Within DFT-HSE06, LiMgO4V (Cmcm) is found to have an optical dielectric constant of 3.26.
α-AlF6Na3 was studied in PBE+D3, where its optical dielectric constant equals 1.89.
Within HSEsol, hexagonal SZn is found to have an optical dielectric constant of 5.21. When SZn (F-43m) is measured, the electronic permittivity is 5.13.
CdTe was studied in B3LYP, where its optical dielectric constant equals 7.44. Measurements on it find an electronic permittivity of 7.1 (zincblende, 300 K).
Within DFT-HSE06, alpha-FeLiO4P (using the r²SCAN-relaxed structure) (remark: on the structure from r²SCAN) is found to have an optical dielectric constant of 2.93.
danburite (B2CaO8Si2) was studied in DFT-PBE, where its optical dielectric constant equals 2.82.
B2Ni3O6 (Pnnm) (at the r2SCAN+U geometry) was studied in r2SCAN+U with independent particles and HSE06's gap, where its optical dielectric constant equals 3.46.
orthorhombic perovskite O3ScSm (structure relaxed with r2SCAN+D4) was studied in DFT-r2SCAN, where its optical dielectric constant equals 4.47.
Within HSEsol, B3Ca4O10Pr (Cm) is found to have an optical dielectric constant of 2.95.
Within HSEsol, TeZn is found to have an optical dielectric constant of 7.47. Experimentally, it has an electronic permittivity of 7.28.
Within r2SCAN+rVV10 with independent particles and HSE06's gap, rhombohedral Sb2Te3 (R-3m) (lattice parameters and atomic positions from r2SCAN+rVV10) is found to have an optical dielectric constant of 38.4. Measurements on it find an electronic permittivity of 51 (in the basal plane).
tetragonal O2Zr was studied in DFT-r2SCAN, where its optical dielectric constant equals 5.07. Experimentally, O2Zr (P42/nmc) has an electronic permittivity of 4.9 (tetragonal, orientation average).
Within r2SCAN+D3, RbTiO(AsO4) (Pna21) is found to have an optical dielectric constant of 3.60.
Within r2SCAN with independent particles and HSE06's gap, α-NbO2 (I4_1/a) (using the r²SCAN-relaxed structure) is found to have an optical dielectric constant of 8.36. Measurements on it find an electronic permittivity of 7.4 (low-temperature tetragonal, along c, 298 K, IR reflectance oscillator fit).
Within DFT-PBEsol, rock-salt AgBr (using the r²SCAN-relaxed structure) (remark: on the structure from r²SCAN) is found to have an optical dielectric constant of 6.30. As measured, AgBr (Fm-3m) has an electronic permittivity of 4.68.
Within B3LYP, perovskite ErFeO3 is found to have an optical dielectric constant of 5.26.